Calculated properties

| crystal | space group | case | functional | remark | computed band gap [eV] | observed |
|---|---|---|---|---|---|---|
| half-Heusler ErNiBi | - | - | PBEsol+U | doubtful: so small a gap may close between the k-points | 0.02 | - |
| LiIrSi2O6 | R3 | - | HSE06 hybrid DFT | - | 4.54 | - |
| ZnSnP14 | Pnma | +1.5% strain applied along the [010] axis | HSE06 hybrid DFT | - | 1.91 | unstrained ZnSnP14 (Pnma): band gap 1.6 eV |
| InAl4As4Sb | I-4m2 | biaxially strained by +2.4% in the (001) plane, cell otherwise fixed | r2SCAN meta-GGA | - | 1.18 | - |
| Ge2N2O | Cmc21 | under +3.38% shear between [100] and [010] | HSE06 hybrid DFT | - | 4.52 | - |
| Zr2Si | P-62m | - | GGA-PBEsol | - | 0.00 | Zr2Si (tetragonal, I4/mcm): band gap 0 eV (metallic, no gap) |
| Ag3AlS4 | I-42m | - | HSE06 hybrid DFT | - | 0.00 | - |
| 1T-Gd2CCl2 | - | - | HISS | - | 1.31 | band gap 0.39 eV (layered trigonal MXene-type, powder, UV-vis-NIR diffuse reflectance) |
| ZrWSe2Te2 | P-3m1 | - | HSE06 hybrid DFT | - | 0.00 | - |
| MgGeP2 | I-42d | - | MGGAC | - | 2.14 | MgGeP2 (sphalerite, F-43m): band gap 2.0 eV |
| Pd5Ag2Cu2Sn3 | Imm2 | +2.4% strain applied along the [001] axis | HSE06 hybrid DFT | - | 0.00 | - |
| ZrMoVN3 | Imm2 | - | HSE06 hybrid DFT | - | 0.00 | - |
| In2GaAlN4 | Imm2 | (001) biaxial strain, ε = -1% | GGA-PBEsol | - | 0.40 | - |
| S | C2221 | - | HSEsol | - | 2.60 | S (Fddd): band gap 2.5 eV |
| VOCl | - | two-dimensional crystal | r2SCAN meta-GGA | - | 0.22 | - |
| Ta2MoWPt2Al10 | Fmm2 | pressurized to 5 GPa | r2SCAN meta-GGA | - | 0.00 | - |
| Mo2NbSnS8 | Amm2 | - | r2SCAN meta-GGA | - | 0.00 | - |
| SrCrO2 | P4/mmm | +2% biaxial strain in the (100) plane | PBE0 | - | 2.88 | - |
| MoCr4Al | F-43m | +1.5% strain applied along the [110] axis | HSE06 hybrid DFT | - | 0.00 | - |
| GaBPAs | Pmm2 | - | WC | - | 0.17 | - |
| W3S2Se4 | P3m1 | +0.5% strain applied along the [11-20] axis | sX-LDA | - | 1.00 | - |
| Ni3N | P6322 | (10-10) biaxial strain, ε = +3% | HSE06 hybrid DFT | - | 0.00 | - |
| ScAsSb | P4/nmm | - | HSE12s+SOC | - | 0.00 | - |
| CuBSSe | Cc | pressurized to 16 GPa | M05-2X | - | 4.46 | - |